Calculated properties

When 9R-BaSiO3 (+1.5% equibiaxial strain in (0001), other strain components zero) is calculated with DFT (PBEsol), the calculated band gap Eg is 3.22 eV.
We ran HSE06 hybrid DFT on GaB3NPAs2 (space group Cm) and found that its calculated band gap Eg is 1.17 eV.
When BeCaO2 (space group I-42d) is calculated with DD-r²SCANH, the calculated band gap Eg is 8.15 eV.
When GeSiCSn (space group I212121) (uniaxially strained by +1% along [010]) is calculated with HSE06 hybrid DFT, the calculated band gap Eg is 1.05 eV.
When ZnLiTlS2 (space group I-4m2) is calculated with PBEsol0, the calculated band gap Eg is 3.18 eV.
We ran r2SCAN meta-GGA on Al2HgO4 (space group P-42m) and found that its calculated band gap Eg is 1.93 eV.
We ran HSE12s on Mn2WGe (space group P4/mmm) and found that its calculated band gap Eg is 0.00 eV.
We ran WC on Li5HCl4 (space group I4/mmm) and found that its calculated band gap Eg is 4.64 eV.
We ran DFT-LDA on WHfSe4 (space group P2/m) and found that its calculated band gap Eg is 0.00 eV.
When MoPt3S8 (space group C2/m) is calculated with r²SCAN+rVV10 (remark: not the ground state), the calculated band gap Eg is 0.00 eV.
We ran rVV10 on C6H6N2OSe2 (space group P21) and found that its calculated band gap Eg is 1.01 eV.
We ran HSE06 hybrid DFT on Sn3Pb4S7 (space group Imm2) (uniaxially strained by -3% along [100]) and found that its calculated band gap Eg is 0.00 eV.
When unstrained GaP0.8As0.2 (alloy, F-43m) is measured, the band gap is 2.06 eV (polycrystal, indirect, photovoltaic and luminescence). When ordered GaP0.8As0.2 (space group R-3m) (lattice fixed to that of In5P4As) is calculated with r2SCAN meta-GGA, the calculated band gap Eg is 0.00 eV.
Experiment gives HgO (Pnma) a band gap of 2.19 eV (photoconductivity). When cinnabar-type HgO is calculated with HSE06 hybrid DFT, the calculated band gap Eg is 2.15 eV.
When YLu3O6 (space group R-3) is calculated with mBJ, the calculated band gap Eg is 6.01 eV.
When RbCsH2Cl4 (space group I422) is calculated with DD-PBE0, the calculated band gap Eg is 8.56 eV.
When NaAgBaSe2 (space group Cmme) (lattice fixed to that of BaAgCuSe2) is calculated with r²SCAN+D3(BJ), the calculated band gap Eg is 1.52 eV.
When AgRu (space group Pm-3m) is calculated with HSE06 hybrid DFT, the calculated band gap Eg is 0.00 eV.
We ran LC-ωPBE on CdK2SiS4 (space group I-42m) (lattice fixed to that of Ag2CdSiS4) and found that its calculated band gap Eg is 8.29 eV.
We ran DFT (PBEsol) on Y2ZnCu2S5 (space group Cm) and found that its calculated band gap Eg is 1.22 eV.
Experimentally, MoSe2 (R3m) has an optical gap of 1.54 eV (nanostructure, 1 layer, photoluminescence). When 3R-MoSe2 is calculated with HISS, the calculated band gap Eg is 1.47 eV.
When InHgCsCl6 (space group P312) is calculated with HSE06 hybrid DFT, the calculated band gap Eg is 4.17 eV.
When unstrained FeCo (phase not stated) is measured, the band gap is 0 eV (metallic, no gap). When FeCo (space group C2/m) (biaxially strained by +3% in the (001) plane) is calculated with DFT (PBEsol), the calculated band gap Eg is 0.00 eV.
When GaCuSi2O6 (space group R3) (biaxially strained by -1% in the (0001) plane) is calculated with TASK, the calculated band gap Eg is 1.42 eV.
When Fe2IrRh3Pt3 (space group Cm) (+1% biaxial strain in the (010) plane) is calculated with HSE06 hybrid DFT (remark: not the ground state), the calculated band gap Eg is 0.00 eV.
We ran B1WC on MgRbCsI4 (space group I4mm) and found that its calculated band gap Eg is 3.67 eV.
We ran HSE06+D3 on CS2 (space group Cmce) (at 0.5 GPa) and found that its calculated band gap Eg is 4.02 eV.
We ran r2SCAN meta-GGA on Mn3STe2 (space group P3m1) (on the lattice of Zn3STe2) and found that its calculated band gap Eg is 0.00 eV.
When Ti2LaKO6 (space group P4/mmm) is calculated with HSE06 hybrid DFT, the calculated band gap Eg is 3.31 eV.
When PdCaP (space group P63/mmc) (biaxially strained by +2% in the (10-10) plane) is calculated with SCAN, the calculated band gap Eg is 0.00 eV.
We ran HSE06 hybrid DFT on GaMnZr2Hf3Sb2 (space group Amm2) (spins antiparallel between neighbouring (001) planes) and found that its calculated band gap Eg is 0.00 eV.
When In6K (space group Pm-3m) is calculated with r²SCAN+D3(BJ), the calculated band gap Eg is 0.00 eV.